{"compound": "ErGa2", "space_group": "P6/mmm", "system": "+1% biaxial strain in the (10-10) plane", "method": "GGA-PBEsol", "c [angstrom]": 3.563, "theoretical density [g/cm³]": 8.604, "average nearest-neighbor distance [angstrom]": 2.702, "shortest center-to-vertex distance in the Ga coordination polyhedron [angstrom]": 2.515, "largest Ga–ligand distance in the first coordination shell [angstrom]": 2.536, "εzz (z normal to the (10-10) plane) [%]": -0.500, "measured": "unstrained ErGa2 (P6/mmm): a = 4.23, c = 4 Å (diffraction)"}
{"compound": "monoclinic ordered Ge0.5Si2.5N4", "space_group": "Pm", "system": "-2% (010) biaxial strain", "method": "MS2", "electron effective mass [mₑ]": 0.49}
{"compound": "SbO2", "space_group": "P42/mnm", "system": "on the lattice of BiO2", "method": "rVV10", "density of states N(E) averaged over approximately EF ± 0.2 eV [states/eV per atom]": 0.359}
{"compound": "SSeV", "system": "2D slab, in the TiSSe lattice", "method": "GGA-PBEsol", "remark": "doubtful", "E_vac − EF [eV]": 5.23}
{"compound": "CuInOS", "space_group": "R3m", "method": "GGA-PBEsol", "a-axis length [angstrom]": 3.509, "c [angstrom]": 16.45, "theoretical density [g/cm³]": 6.430, "average nearest-neighbor distance [angstrom]": 2.226}
{"compound": "Ni3HgC", "space_group": "Pm-3m", "method": "LAK", "cell volume per atom [A^3/atom]": 12.0}
{"compound": "cubic F3RbZn", "method": "GGA-PBEsol", "cell volume per atom [A^3/atom]": 13.8, "measured": "F3RbZn (P63/mmc): volume = 14.50 Å³/atom (diffraction)"}
{"compound": "L12 NbRu3", "method": "MACE-MPA-0 (machine-learned potential)", "speed of sound (longitudinal, polycrystalline) [km s⁻¹]": 5.893, "polycrystalline shear wave velocity [km s⁻¹]": 3.002, "Debye temperature (elastic) [K]": 405.4}
{"compound": "Au2PtSn", "space_group": "Fm-3m", "method": "GGA-PBEsol", "E_form [eV/atom]": -0.03}
{"compound": "trigonal InN3Sc2", "space_group": "P-3m1", "method": "GGA-PBEsol", "K0 [GPa]": 202}
{"compound": "HfW2TiSi4", "space_group": "Pm", "system": "+1% biaxial strain in the (001) plane", "method": "GGA-PBE", "density of states N(E) averaged over approximately EF ± 0.2 eV [states/eV per atom]": 0.315}
{"compound": "trigonal Co2NiSi6", "space_group": "P-3m1", "system": "uniaxial strain ε = +2.4% along [0001]", "method": "GGA-PBEsol", "density of states N(E) averaged over approximately EF ± 0.2 eV [states/eV per atom]": 0.242}